Formula  Symmetry  System  Functional  Mean atomic volume [A^3/atom]  measured
NbTi5C3  P31m  -  PET-OMAD-S (machine-learned potential)  13  -
C2H12Ga2N2  P21/c  -  HSE06+D3(BJ)  9  -
La4Bi3Te  P2/c  -1% biaxial strain in the (100) plane  MACE-MPA-0 (machine-learned potential)  36  -
Li2MnZrSe4  P2/m  spins ferromagnetic  r2SCAN  20  -
InLi2Ce  Fm-3m  -  PET-OMat-S (machine-learned potential)  22  -
Ni3VZr2  R-3m  -  PBEsol  14  -
SnTiO4  I-4m2  -  MACE-MPA-0 (machine-learned potential)  13  -
Ga2CoTi6  P-62m  -  MACE-MPA-0 (machine-learned potential)  16  -
TiGeO4  I-4m2  -  MS0  11  -
Sr2GeO4  I4/mmm  -  rigid-ion Morse (force field)  13  -
WMoTiO9  P4mm  -  r2SCAN  14  -
CuNb2  P63/mmc  -  mBEEF  16  -
Pb2PtLaSi  I4mm  under uniaxial strain of +1.2% in the [110] direction  r2SCAN  25  -
GaTaZrC  P-6m2  -  PBEsol  15  -
CrB  P63/mmc  -  MS0  9  CrB (Cmcm): volume 8.50 Å³/atom (diffraction)
CuPd2Ta  P4/mmm  -  mBEEF  14  -